Compound & Symmetry & Method & Volume per atom [Å^3/atom] & experiment \\
\hline
Gd₂Be₂GeO₇ & P4̄2₁m & DFT (r2SCAN) & 11.2 & volume 11.29 Å³/atom (diffraction) \\